{"compound": "Zr3SiN", "space_group": "Cmcm", "method": "PET-MAD-S 1.6 (machine-learned potential)", "V/N [A^3/atom]": 17}
{"compound": "FePt3Ni3", "space_group": "Cm", "method": "DFT (PBEsol)", "V/N [A^3/atom]": 13}
{"compound": "Al3InNPAs2", "space_group": "Pmm2", "method": "GAM", "V/N [A^3/atom]": 21}
{"compound": "Sc2HfNbGe2", "space_group": "P-4m2", "method": "MACE-MPA-0 (machine-learned potential)", "V/N [A^3/atom]": 20}
{"compound": "H8N2ClF", "space_group": "F-43m", "method": "MS2", "V/N [A^3/atom]": 8}
{"compound": "Zr2GaC", "space_group": "R3m", "method": "PET-OMat-S (machine-learned potential)", "V/N [A^3/atom]": 17}
{"compound": "Rb2Ag2HfTe4", "space_group": "C222", "method": "PET-OMat-S (machine-learned potential)", "V/N [A^3/atom]": 37}
{"compound": "BaPt2CuGa4", "space_group": "R-3m", "method": "r2SCAN meta-GGA", "V/N [A^3/atom]": 19}
{"compound": "V3WCo4Ge4", "space_group": "Pm", "method": "DFT (PBEsol)", "V/N [A^3/atom]": 13}
{"compound": "Li3LaBi2", "space_group": "C2/m", "method": "DFT (PBEsol)", "V/N [A^3/atom]": 24, "measured": "Li3LaBi2 (P-3m1): volume = 24.06 Å³/atom (200 K, diffraction)"}
{"compound": "Mg2CdZn2S5", "space_group": "I-4m2", "method": "MACE-MPA-0 (machine-learned potential)", "V/N [A^3/atom]": 23}
{"compound": "In8Al2AsPSb8", "space_group": "C222", "method": "PET-OMat-S (machine-learned potential)", "V/N [A^3/atom]": 33}
{"compound": "Bi3SbP4S4", "space_group": "P1", "method": "r2SCAN+D3(BJ)", "V/N [A^3/atom]": 26}
{"compound": "Pd5Te", "space_group": "Cmmm", "method": "DFT (PBEsol)", "V/N [A^3/atom]": 16}
{"compound": "SnBiAs3S7", "space_group": "Cm", "method": "DFT (PBEsol)", "V/N [A^3/atom]": 22}
{"compound": "Nb5WMn4", "space_group": "P4/mmm", "method": "SevenNet-0 (machine-learned potential)", "V/N [A^3/atom]": 15}
{"compound": "ZnAl2O4 (zinc aluminate)", "space_group": "Cmcm", "method": "SevenNet-0+D3(BJ) (machine-learned potential)", "V/N [A^3/atom]": 9, "measured": "ZnAl2O4 (Fd-3m): volume = 9.44 Å³/atom (diffraction)"}
{"compound": "Zr2B", "space_group": "C2/m", "method": "mBEEF", "V/N [A^3/atom]": 17}
{"compound": "Sr2PdGa10", "space_group": "I4/mmm", "method": "r2SCAN meta-GGA", "V/N [A^3/atom]": 20}
{"compound": "perovskite barium metastannate", "method": "r2SCAN meta-GGA", "V/N [A^3/atom]": 14, "measured": "volume = 13.87 Å³/atom (diffraction)"}
{"compound": "SbIn3S6", "space_group": "P2_1/m", "method": "DFT (PBEsol)", "V/N [A^3/atom]": 23}
{"compound": "PuOI", "space_group": "P4/nmm", "method": "DFT (PBEsol)", "V/N [A^3/atom]": 24, "measured": "volume = 24.97 Å³/atom (diffraction)"}
{"compound": "Ca3In3Sn2", "space_group": "Cmcm", "method": "PET-OMat-S (machine-learned potential)", "V/N [A^3/atom]": 29}
{"compound": "Au2ZnGa2", "space_group": "P-3m1", "method": "r2SCAN meta-GGA", "V/N [A^3/atom]": 18}